Computed values

potassium manganese phosphide KMnP (P4/nmm, No. 129), (100) facet, d_slab = 5.7 Å by PBE (remark: not the ground state; doubtful) -> density of states within about 0.2 eV of the Fermi level 0.475 states/eV per atom, spin polarisation near the Fermi level -23.22 %
(111)-oriented L12 TiZn3 surface, d_slab = 8.9 Å by PBE -> density of states within about 0.2 eV of the Fermi level 0.860 states/eV per atom
(010)-oriented α-gallium surface, d_slab = 19.1 Å by LDA -> density of states within about 0.2 eV of the Fermi level 0.438 states/eV per atom
(10-10)-oriented NiAs-type nickel bismuthide surface (P6_3/mmc, No. 194), d_slab = 14.5 Å by LDA -> density of states within about 0.2 eV of the Fermi level 0.726 states/eV per atom
yttrium thallium germanide YTlGe (Cmcm, No. 63), (010) facet, d_slab = 5.2 Å by PBE (remark: doubtful) -> density of states within about 0.2 eV of the Fermi level 0.616 states/eV per atom
monoclinic tungsten diphosphide by LDA -> density of states within about 0.2 eV of the Fermi level 0.268 states/eV per atom
TiTaS2Te2 (C2/m, No. 12) by PBE+D3(BJ) -> density of states within about 0.2 eV of the Fermi level 0.565 states/eV per atom
Bi2Te3-type In2Te3 (R-3m), sheet, 2 layers by LDA (remark: doubtful) -> density of states within about 0.2 eV of the Fermi level 0.353 states/eV per atom
Si2CGe (P3m1), (11-20) surface, 5.2 Å film by r2SCAN -> density of states within about 0.2 eV of the Fermi level 0.133 states/eV per atom
Fe2As (diiron arsenide) (P4/nmm, No. 129) by r2SCAN -> density of states within about 0.2 eV of the Fermi level 0.745 states/eV per atom, spin polarisation near the Fermi level -30.42 %, largest spin moment on one atom 2.747 μB [measured: ordered moment = 1.28 μB (for Fe, neutron diffraction)]
Al2MnCu intermetallic (P4/mmm, No. 123), (110) facet, d_slab = 4.0 Å by PBEsol -> density of states within about 0.2 eV of the Fermi level 0.598 states/eV per atom, spin polarisation near the Fermi level -22.73 %, largest spin moment on one atom 2.965 μB
Ni2Cu3 (C2/m) by PBEsol -> density of states within about 0.2 eV of the Fermi level 0.800 states/eV per atom